1. LaPbAlNbO6 [F-43m], (111) in-plane biaxial strain of +2%: rSCAN density of states within about 0.2 eV of the Fermi level 0.486 states/eV per atom
2. PbBr2 [P4_2/mnm], (001) in-plane biaxial strain of -0.5%: MACE-MPA-0+D3(BJ) (machine-learned potential) volume 38.1 Å³/atom; vs experiment: unstrained PbBr2 (Pnma): volume 30.32 Å³/atom (diffraction)
3. InGaScAlO6 [Cm], -1.5% uniaxial strain along [010]: GGA-PBE volume 11.7 Å³/atom
4. cubic VFeSb: LDA volume 15.4 Å³/atom
5. InAlTe2 [R-3m], under uniaxial strain of -1.2% in the [11-20] direction: GGA-PBE density of states within about 0.2 eV of the Fermi level 0.179 states/eV per atom, mean Fermi velocity 6.825 10⁵ m/s, energy relative to the unstrained cell 0.537 meV/atom, uniaxial stress, positive in tension -0.531 GPa
6. KNaFeF4 [I4mm]: SevenNet-l3i5+D3(BJ) (machine-learned potential) volume 15.2 Å³/atom
7. CsW2N6 [Fd-3m]: AM05 density of states within about 0.4 eV of the Fermi level 1.007 states/eV per atom
8. Zr5TiN6 [C2/m], under uniaxial strain of +1.5% in the [001] direction: r2SCAN+rVV10 density of states within about 0.4 eV of the Fermi level 0.353 states/eV per atom
9. SrAgBi [P6_3/mmc]: GGA-PBEsol volume 29.3 Å³/atom; vs experiment: volume 29.10 Å³/atom (diffraction)
10. HfPtSSe3, sheet: r²SCAN (remark: doubtful) ionization energy 5.66 eV
11. WMoO6, sheet, +1.5% uniaxial strain along a shortest lattice vector: GGA-PBE hole mass (harmonic mean over directions) 1.223 m_e, energy relative to the unstrained cell 1.634 meV/atom, uniaxial stress, positive in tension 2.417 N/m
12. wurtzite SiGe: PET-OMAD-S (machine-learned potential) energy relative to the I-4m2 structure -200.8 meV/atom
13. Ta3Zr2NbN3 [Cm], +1% biaxial strain in the (001) plane: r²SCAN lattice constant a 5.465 Å, lattice constant b 9.415 Å, lattice constant c 4.997 Å, density 11.11 g/cm³, mean distance to the nearest neighbour 2.183 Å, shortest distance from Nb to its first shell of neighbours 2.213 Å
14. Mn2Cu3 [C2/m]: TPSS net magnetic moment 1.35 μB/atom
15. Sb4Se3SI4 [Pm], under uniaxial strain of +1% in the [100] direction: PBE+D3(BJ) mean electron effective mass 0.31 m_e
16. WTa5Cr2N8 [C2/m], spins ferromagnetic: GGA-PBEsol net magnetic moment 0.07 μB/atom
17. Hf3ZrO8 [C2/c]: TPSS theoretical band gap 4.53 eV
18. TaNbRu6 [P4/mmm]: PET-OMAD-S (machine-learned potential) shear modulus (Hill average) 121.7 GPa, Young's modulus (Hill average) 318.8 GPa, elastic constant C11 386.5 GPa, elastic constant C12 226.1 GPa, elastic constant C13 226.5 GPa, elastic constant C33 384.6 GPa
19. Bi4PO4I [C2/m], (001) in-plane biaxial strain of +1.5%: SevenNet-l3i5 (machine-learned potential) volume 20.9 Å³/atom
20. Sr2PbTiO6 [I4/m]: GGA-PBE formation energy -2.39 eV/atom
21. Pd [Fm-3m]: GGA-PBE bulk modulus 170 GPa; vs experiment: bulk modulus 187 GPa (fcc, 298 K, annealed)
22. CdI2-type SnSe2: rev-vdW-DF2 lattice constant a 3.866 Å, lattice constant c 6.090 Å, density 5.829 g/cm³, mean distance to the nearest neighbour 2.746 Å; vs experiment: a = 3.811 Å (CdI2 type (C6)), density 6.01 g/cm³ (trigonal)
23. CuInSe2 [P-4m2], pressure: 2 GPa: PBEsol0 theoretical band gap 0.79 eV; vs experiment: CuInSe2 (phase not stated) at ambient pressure: band gap 1.05 eV (direct, low temperature)
24. CdPb6Se2Te5 [R3m]: GGA-PBE hole mass (harmonic mean over directions) 0.800 m_e